{"formula": "Sr10Ca2Ga4Al10O32Te", "sg": "I-4", "case": "(121) surface", "xc": "DFT-r2SCAN", "remark": "may be polar", "surface energy [J/m2]": 1.14}
{"formula": "Pt3Si", "sg": "P4/nmm", "case": "(001) surface", "xc": "DFT-r2SCAN", "remark": "on the second side of (001), O next to Si, H to Pt", "energy of H2O's fragments side by side in r2SCAN [eV]": -1.93}
{"formula": "LuCo2Sn", "sg": "Fm-3m", "xc": "DFT-r2SCAN", "bulk modulus [GPa]": 117}
{"formula": "(010)-oriented triclinic Bi8 In2 Ir1 O28 Rh1 Ta4 surface", "sg": "P1, #1", "xc": "DFT-r2SCAN", "remark": "may be polar", "surface energy [J/m2]": 0.85}
{"formula": "La2Al4O9", "sg": "Pbam", "xc": "an estimate of Ce³⁺'s light (r²SCAN+U ΔSCF and a learned potential's force constants)", "estimated Stokes shift of Ce³⁺ [eV]": 0.60, "estimated width of each of Ce³⁺'s two emission bands at 300 K [meV]": 346}
{"formula": "CsRh8Zn2Ga2As3", "sg": "P4/mmm", "xc": "DFT-r2SCAN", "density [g/cm³]": 8.77, "energy above competing phases [meV/atom]": 99, "cohesive energy [eV/atom]": 4.41, "states at Fermi level [per eV per atom]": 0.44}
{"formula": "LiY2SbO6", "sg": "R3", "xc": "DFT-r2SCAN", "bulk modulus [GPa]": 122}
{"formula": "tetragonal ordered Hf0.5Zr0.5O2", "sg": "P-4m2, #115", "xc": "DFT-r2SCAN", "mean surface energy of the equilibrium shape [J/m²]": 1.37, "share of the equilibrium shape on its main form of face [%]": 64, "flatness of the equilibrium shape": 1.17, "elongation of the equilibrium shape": 1, "sphericity of the equilibrium shape": 0.91, "formation energy of a 5 nm particle [eV per atom]": -3.608}